Computed values

- LaLuN₂ [R3̄m]: HSE06 computed least direct gap 1.04 eV
- BaScInBr6 [P21]: HSE06 computed least direct gap 3.56 eV
- RbNa₂Ag₃Sb₂ [R3̄m]: HSE06 computed least direct gap 0.98 eV
- NaAgWSe4 [I222]: HSE06 computed least direct gap 1.66 eV
- ThO(OH)Cl [P3m1]: HSE06 computed least direct gap 5.55 eV, density 5.73 g/cm³, energy above competing phases 99 meV/atom
- Na₂Al₂O(BO₃)₂ [P3̄m1]: HSE06 computed least direct gap 5.28 eV, density 2.08 g/cm³, energy above competing phases 71 meV/atom [measured: Na2Al2O(BO3)2 (trigonal, P-31c): density = 2.532 g/cm³ (powder, calculated from X-ray cell, X-ray Rietveld refinement)]
- PbF2 [Fm-3m]: HSE06 computed least direct gap 5.85 eV, computed band gap with spin-orbit coupling 5.32 eV [measured: band gap = 5.0 eV (CaF2 type, approximate)]
- cotunnite-type SrCl2 [Pnma]: HSE06 computed least direct gap 6.73 eV [measured: SrCl2 (Fm-3m): band gap = 7.5 eV]
- K₂AuH₃ [C2/c]: HSE06 computed least direct gap 1.83 eV
- CuNbCl₆ [R3̄]: HSE06 computed least direct gap 1.67 eV
- SrB₂Se₂S₂ [Cc]: HSE06 computed least direct gap 3.00 eV
- Lu₆WO₁₂ [R3̄]: HSE06 computed least direct gap 4.42 eV
- dolomite-type BaSn(BO₃)₂: HSE06 computed least direct gap 6.07 eV
- ThSiO4 [I41/amd]: HSE06 computed least direct gap 7.00 eV
- ScAlCO [R3̄m]: r2SCAN computed least direct gap 1.46 eV
- PtRhSBr₅ [P1̄]: r2SCAN+rVV10 computed least direct gap 1.08 eV
- Na₂InNbS₄ [I4̄2m]: HSE06 computed least direct gap 2.08 eV
- magnesium antimonate [P312]: HSE06 computed least direct gap 2.77 eV, density 6.25 g/cm³ [measured: MgSb2O6 (P42/mnm): optical gap = 4.3 eV (powder, optical); MgSb2O6 (byströmite, P42/mnm): density = 5.99 g/cm³ (calculated from X-ray cell)]
- LiSi₆S [C2/m]: HSE06 computed least direct gap 1.36 eV
- zinc germanium nitride [C222]: HSE06 computed least direct gap 2.87 eV, density 6.09 g/cm³, energy above competing phases 25 meV/atom [measured: ZnGeN2 (Pna21): band gap = 3.2 eV]
- LaPS [Pnma]: HSE06 computed least direct gap 1.30 eV
- Ba3P6O6N8 [P-3]: HSE06 computed least direct gap 6.10 eV, density 4.42 g/cm³, energy above competing phases -57 meV/atom
- Na2SiO3 [Cmc21]: r2SCAN computed least direct gap 4.93 eV
- RbNaBr₆ [P2/m]: HSE06 computed least direct gap 3.23 eV